DFT results

- rhombohedral Pr5Fe2B6 (R-3m): r²SCAN (remark: 4f moments left out) largest atomic moment 1.91 μB, magnetisation 0.00 T, size of the spin polarisation at Fermi level 0.00 %, lead of parallel spins over the best other order -39 meV per magnetic atom
- MnPt7 (Fm-3m): r²SCAN largest atomic moment 4.20 μB, magnetisation 0.00 T, size of the spin polarisation at Fermi level 0.00 %, lead of parallel spins over the best other order -46 meV per magnetic atom
- orthorhombic PdSbO4 (Cmmm): r²SCAN+rVV10 largest atomic moment 0.48 μB, magnetisation 0.00 T, size of the spin polarisation at Fermi level 0.00 %, lead of parallel spins over the best other order -18 meV per magnetic atom
- cubic Rh2FeGa (Fm-3m): r²SCAN largest atomic moment 3.42 μB, magnetisation 0.97 T, size of the spin polarisation at Fermi level 76 %, lead of parallel spins over the best other order 115 meV per magnetic atom
- rhombohedral LiSr3RuO6 (R-3c): r²SCAN largest atomic moment 1.57 μB, magnetisation 0.00 T, lead of parallel spins over the best other order -28 meV per magnetic atom
- colquiriite-type LiCaVF6 (P-31c): HSE (remark: the magnetic order is undecided) largest atomic moment 1.55 μB, magnetisation 0.21 T, lead of parallel spins over the best other order 0.0 meV per magnetic atom
- orthorhombic Li3CrO4 (P212121): r²SCAN+U largest atomic moment 0.80 μB, magnetisation 0.14 T, lead of parallel spins over the best other order 2 meV per magnetic atom
- monoclinic Sc3Co2 (C2/m): r²SCAN largest atomic moment 0.98 μB, magnetisation 0.00 T, size of the spin polarisation at Fermi level 0.00 %, lead of parallel spins over the best other order -7 meV per magnetic atom
- tetragonal MnAu2 (I4/mmm): r²SCAN (remark: the magnetic order is undecided) largest atomic moment 4.15 μB, magnetisation 0.98 T, size of the spin polarisation at Fermi level 14 %, lead of parallel spins over the best other order 2.1 meV per magnetic atom [lab value: ordered moment 3 μB (CaC2 type, for Mn), saturation moment per atom 1.16 μB (in a saturating field, field-induced ferromagnetic state, above 20 kOe)]
- triclinic Li4Ni3Ti3Nb2O16 (P1): r²SCAN+U largest atomic moment 1.67 μB, magnetisation 0.00 T, lead of parallel spins over the best other order -2 meV per magnetic atom
- monoclinic Mn4Al3 (C2/m): r²SCAN largest atomic moment 3.48 μB, magnetisation 0.00 T, size of the spin polarisation at Fermi level 0.00 %, lead of parallel spins over the best other order -87 meV per magnetic atom
- Mn3Pd5 (Cmmm): r²SCAN largest atomic moment 4.17 μB, magnetisation 0.42 T, size of the spin polarisation at Fermi level 3.7 %, lead of parallel spins over the best other order -82 meV per magnetic atom [lab value: ordered moment 3.4 μB (orthorhombic, powder, for Mn, other of two inequivalent Mn sites, neutron diffraction)]
- orthorhombic Mn2V3O8 (Pca21): r²SCAN+U largest atomic moment 4.10 μB, magnetisation 1.05 T, lead of parallel spins over the best other order 1 meV per magnetic atom
- orthorhombic K2Cu(CO3)2 (Fdd2): r²SCAN largest atomic moment 0.66 μB, magnetisation 0.08 T, lead of parallel spins over the best other order 1 meV per magnetic atom
- Sr2NiMoO6 (I4/m): r²SCAN+U largest atomic moment 1.70 μB, magnetisation 0.00 T, lead of parallel spins over the best other order -17 meV per magnetic atom [lab value: ordered moment 1.92 μB (for Ni, 2 K, neutron powder diffraction)]
- SrMn2F6 (P-31m): r²SCAN+U (remark: the magnetic order is undecided) largest atomic moment 4.27 μB, magnetisation 0.85 T, lead of parallel spins over the best other order 0.0 meV per magnetic atom
- ZrTiCo2 (Fm-3m): r²SCAN largest atomic moment 1.47 μB, magnetisation 0.36 T, size of the spin polarisation at Fermi level 54 %, lead of parallel spins over the best other order 22 meV per magnetic atom
- orthorhombic FeCoB (Fmmm): r²SCAN largest atomic moment 2.40 μB, size of the spin polarisation at Fermi level 59 %, lead of parallel spins over the best other order 102 meV per magnetic atom
- Zn3MnSe4 (P-43m): r²SCAN largest atomic moment 4.28 μB, magnetisation 0.00 T, lead of parallel spins over the best other order -10 meV per magnetic atom
- Cr2B3 (Cmcm): r²SCAN largest atomic moment 1.62 μB, magnetisation 0.00 T, size of the spin polarisation at Fermi level 0.00 %
- orthorhombic Sr2IrO5 (Pna21): r²SCAN+rVV10 largest atomic moment 1.04 μB, magnetisation 0.00 T, lead of parallel spins over the best other order -36 meV per magnetic atom
- popovite (Cu5O2(AsO4)2): HSE largest atomic moment 0.75 μB, magnetisation 0.00 T, lead of parallel spins over the best other order -8 meV per magnetic atom
- Li2NiSiO4 (Pmn21): r²SCAN+U largest atomic moment 1.66 μB, magnetisation 0.00 T, lead of parallel spins over the best other order -7 meV per magnetic atom
- NiAs-type NiTe: r²SCAN (remark: the magnetic order is undecided) largest atomic moment 0.46 μB, magnetisation 0.00 T, size of the spin polarisation at Fermi level 0.00 %, lead of parallel spins over the best other order -2 meV per magnetic atom